DFT results

wurtzite CdSe | r²SCAN (remark: without LO-TO splitting) | highest-frequency Γ mode without LO–TO splitting 184 cm⁻¹
CuScHfTiO6 (R3) | GGA-PBE | theoretical electronic band gap 1.27 eV
CsCl-type HgLi (Pm-3m, No. 221), uniaxial strain ε = +1.5% along [110] | rVV10 | electronic density of states near the Fermi level (within about 0.2 eV) 0.329 states/eV per atom | average Fermi velocity 11.37 10⁵ m/s | strain-induced change in total energy 0.313 meV atom⁻¹ | uniaxial normal stress (compression negative) 0.261 GPa
SiC (Cm, No. 8) | r²SCAN | electronic density of states near the Fermi level (within about 0.2 eV) 0.144 states/eV per atom
PtTe (P6_3mc, No. 186) | PET-OMat-S (machine-learned potential) | volume 27.4 Å^3/atom; vs observed: PtTe (P63/mmc): volume 19.93 Å³/atom (diffraction)
Sn3C2Ge (P6_3mc, No. 186), biaxially strained by +1.5% in the (11-20) plane | GGA-PBEsol | perpendicular strain ε⊥ along the (11-20) normal -1.244 %
GaSe, sheet, +0.8% uniaxial strain along a shortest lattice vector | HSEsol | E_vac − E_CBM 3.49 eV
Cd2PbS3 (Cc, No. 9), [010] axis strained by -3.6%, remaining dimensions unchanged | GGA-PBEsol | CBM effective mass 0.72 mₑ
Al3GaN4 (Pm, No. 6), biaxially strained by +2% in the (010) plane | r²SCAN (remark: without LO-TO splitting) | highest-frequency Γ mode without LO–TO splitting 727 cm⁻¹
PbTlI3 (Pm-3m, No. 221) | GGA-PBE | hole effective mass (harmonic mean over directions) 0.142 mₑ
AlGaInN3 (Cm, No. 8), uniaxial strain ε = +2.4% along [100] | RPBE | theoretical electronic band gap 1.17 eV
W2Te3S, 2D sheet | GGA-PBEsol (remark: doubtful) | E_vac − E_VBM 5.12 eV